| Formula | Symmetry | Case | lab value | Theory | Remark | Result |
|---|---|---|---|---|---|---|
| TiZrLa₂O₇ | Imma | La_Ti⁰, calculated in a cell of 44 atoms | - | DFT-r2SCAN | - | net μ_spin per cell 1 Bohr magnetons; largest atomic spin magnetic moment 0.305 Bohr magnetons |
| Pt₅Ir₄ | I4/mmm | - | - | v2-sregTM | - | average DOS within approximately ±0.2 eV of the Fermi level 1.580 states/eV per atom |
| Al₂ScLa | P4/mmm | Zn_Al, 12.5% Zn-doped | - | MS-PBEl | - | average DOS within approximately ±0.4 eV of the Fermi level 0.568 states/eV per atom |
| Al₂B₄N₅P | R3 | two-dimensional structure, 1-layer | - | GW (G0W0 from r2SCAN) | - | calculated E_g^dir 3.850 eV |
| Cs3H2F | I4/mmm | (100) surface, 6.5 Å film | - | DFT (LDA) | - | ionization potential 2.35 eV |
| PdRb₂F₃Br | Amm2 | V_Pd⁰, calculated in a cell of 28 atoms | - | r2SCAN+D3(BJ)-ATM | - | net μ_spin per cell 2 Bohr magnetons; largest atomic spin magnetic moment 0.522 Bohr magnetons |
| Ga₂Te₅ | I4/m | Cr_Te (4-fold site), sublattice concentration 1/20 | Ga2Te5 (I4/m): smallest direct gap = 1.36 eV (film, optical absorption corrected for scattering) | DFT-HSE06 | - | calculated largest gap near E_F 1.681 eV; calculated gap between the highest occupied and lowest unoccupied levels 1.681 eV; net μ_spin per cell 4 Bohr magnetons; largest atomic spin magnetic moment 3.850 Bohr magnetons |
| gamma′-Cu3Al | - | Bi substituting for Al, 1 in 8 | - | DFT-r2SCAN | - | average DOS within approximately ±0.4 eV of the Fermi level 0.292 states/eV per atom |
| Hf2Sn2S5Se3 | Pm | Te substituting for S (site 3 of 5), 20% Te | - | rVV10 | - | calculated gap between the highest occupied and lowest unoccupied levels 0.000 eV |
| PdRu₃Zr₂Si₃ | Amm2 | - | - | DFT-r2SCAN | - | unit-cell parameter a 3.762 angstrom; cell length b 10.89 angstrom; unit cell dimension c 6.668 angstrom |
| AgPd₄O₈ | C2/m | (110)-oriented surface, 15.6 Å thick layer | - | DFT-r2SCAN | - | average DOS within approximately ±0.2 eV of the Fermi level 0.417 states/eV per atom |
| Pd₈Ti | I4/mmm | - | - | MACE-MPA-0 (machine-learned potential) | - | ΔE_f -0.34 eV atom⁻¹ |
| Bi₂S₃O₁₂ | C2/c | Br_O (site 1 of 6), sublattice concentration 1/24 | - | GW (G0W0 from r2SCAN) | doubtful | calculated largest gap near E_F 2.898 eV |
| MgCaGe | P4/nmm | (100)-oriented surface, 13.1 Å thick layer | - | BEEF-vdW | - | ionization potential 3.45 eV |
| Pd3Au4Cu | C2/m | (010) surface, 10.0 Å film | - | DFT-r2SCAN | - | WF 5.18 eV |
| RhSbSe₄ | - | two-dimensional structure | - | WC | - | ionization potential 5.59 eV |